DFT results

crystal & symmetry & system & functional & remark & result & expt. \\
\hline
wurtzite cadmium selenide & - & - & PET-MAD-S 1.6 (machine-learned potential) & - & atomic volume 28.8 A^3/atom & volume = 28.05 Å³/atom (diffraction) \\
silver fluoride & Pm-3m & - & WC & - & atomic volume 12.9 A^3/atom & AgF (Fm-3m): volume = 14.89 Å³/atom (diffraction) \\
C36 NbCo2 & P6_3/mmc & - & LDA & - & electronic density of states near the Fermi level (within about 0.4 eV) 1.511 states/eV per atom & - \\
TiTaSnSe6 & P3m1 & at 4 GPa & vdW-DF-C09 & - & atomic volume 21.4 A^3/atom & - \\
Co2PtSi6 & P-3m1 & - & SevenNet-0 (machine-learned potential) & - & softest optical mode frequency at q = 0 (negative if unstable) 43.21 cm⁻¹ & - \\
GaNbC2 & P6_3mc & - & PET-OMat-S (machine-learned potential) & - & Hill-averaged shear modulus GH 55.02 GPa; modulus of elasticity (Hill average) 146.6 GPa; elastic tensor component C11 269.0 GPa; elastic tensor component C12 133.6 GPa; elastic tensor component C13 106.9 GPa; elastic tensor component C33 152.8 GPa & - \\
HfTi3O8 & C222 & at 12 GPa & GFN1-xTB (tight binding) & doubtful & direction-averaged hole mass mh (harmonic mean) 2.271 m_e & - \\
W2MoN3 & P-6m2 & +2% biaxial strain in the (0001) plane & GGA-PBEsol & - & relative change in the (0001) interplanar spacing -1.352 % & - \\
NaCl-type sodium iodide & - & +2.4% biaxial strain in the (001) plane, other dimensions held & GGA-PBEsol & - & E(ε) − E(0) 3.488 meV atom⁻¹; direction-averaged in-plane stress σip (positive for tension) 0.899 GPa & - \\
cubic PbTiO3 & Pm-3m & - & WC & - & theoretical band-gap energy 1.56 eV & - \\
Cu2ZnSiO4 & P-3m1 & - & MACE-MPA-0 (machine-learned potential) & - & atomic volume 10.9 A^3/atom & - \\
MnZnSe2 & C2/m & -2% biaxial strain in the (001) plane & GGA-PBEsol & - & maximum site-projected spin moment 3.978 Bohr magnetons; E(ε) − E(0) 6.178 meV atom⁻¹; direction-averaged in-plane stress σip (positive for tension) -2.510 GPa & - \\
1T-ferrous chloride & - & - & LDA & - & atomic volume 18.5 A^3/atom & FeCl2 (R-3m): volume = 21.91 Å³/atom (diffraction) \\
GeO2 & Fm-3m & - & PBE+D3(BJ) & - & electronic density of states near the Fermi level (within about 0.2 eV) 0.022 states/eV per atom & - \\
Pb4Nb2O9 & P-3m1 & - & SCAN & - & electron band mass 0.52 m_e & - \\
YNdO3 & P3m1 & at 4 GPa & GGA-PBE & doubtful: the run may have ended in a false, metastable or unconverged electronic or spin state & maximum site-projected spin moment 2.793 Bohr magnetons & - \\
Nb2V2AlB3 & P63/mmc & - & GGA-PBE & - & formation energy from the elements -0.41 eV atom⁻¹ & - \\
Fe6HgO8 & Fm-3m & - & r²SCAN & - & net magnetization 1.47 μB per atom & - \\
MgZnO2 & Ima2 & +2.25% uniaxial strain along [010] & vdW-DF-C09 & - & theoretical minimum direct energy gap 1.780 eV & MgZnO2 (alloy, P63mc): band gap = 4.5 eV (film) \\
Ni2CoPd & P4/mmm & - & PW91 & - & theoretical band-gap energy 0.00 eV & - \\
SnSi2C3 & I-4m2 & +2.4% biaxial strain in the (001) plane & SCAN & - & theoretical minimum direct energy gap 2.011 eV & - \\
WMo2N3 & P6_3/mmc & - & GGA-PBEsol & - & atomic volume 9.9 A^3/atom & - \\
ZrNbO4 & P-4m2 & +1.5% biaxial strain in the (001) plane, other dimensions held & r²SCAN & - & mean nearest-neighbour distance 2.067 angstrom; minimum first-shell distance around Zr 2.082 angstrom; distance from Zr to its farthest first-shell neighbor 2.082 angstrom & - \\
B1 rubidium hydride & - & - & HSE06 & - & theoretical band-gap energy 3.59 eV & band gap = 4.91 eV (powder, optical transmission) \\